First-principles data

According to HSEsol, L21 InMnCu₂ has a lattice parameter a of 6.189 angstrom. Measurements on InMnCu2 (Fm-3m) find a = 6.206 Å (L21, 298 K).
At the vdW-DF3-opt2 level, orthorhombic germanium disulfide (Fdd2) shows a lattice parameter a of 11.813 angstrom, a cell length b of 22.574 angstrom and a c-axis lattice parameter of 6.813 angstrom. Experimentally, GeS2 (Fdd2) has a = 11.66, b = 22.34, c = 6.86 Å (diffraction, on the paper's own axes).
According to HSE, inverse spinel cobalt gallate (Imma) has a lattice parameter a of 5.791 angstrom, a cell length b of 5.929 angstrom and a c-axis lattice parameter of 8.350 angstrom.
At the rev-vdW-DF2 level, orthorhombic strontium thiogallate (SrGa₂S₄) (Fddd) shows a lattice parameter a of 12.273 angstrom, a cell length b of 20.543 angstrom and a c-axis lattice parameter of 20.825 angstrom. Measurements on it find a = 12.222, b = 20.501, c = 20.843 Å (orthorhombic layered, single crystal, 293 K, Fddd setting, single-crystal XRD, on the paper's own axes).
At the GGA-PBE level, columbite calcium metaniobate shows a lattice parameter a of 15.088 angstrom and a cell length b of 5.920 angstrom. In the lab, it shows a = 14.926, b = 5.752, c = 5.204 Å (diffraction, on the paper's own axes).
At the RPBE level, cubic double perovskite barium magnesium tungstate shows a lattice parameter a of 8.260 angstrom. When it is measured, a = 8.101 Å (single crystal, 100 K, single-crystal X-ray diffraction).
At the GGA-PBE level, wolframite indium tantalate (P2/c) shows a lattice parameter a of 4.884 angstrom, a cell length b of 5.877 angstrom, a c-axis lattice parameter of 5.220 angstrom and a unit-cell angle β of 91.35 °. Measurements on it find a = 4.826, b = 5.775, c = 5.155 Å (wolframite, powder XRD, on the paper's own axes).
According to MS2, cubic GaCoFe₂ (F-43m) has a lattice parameter a of 5.680 angstrom.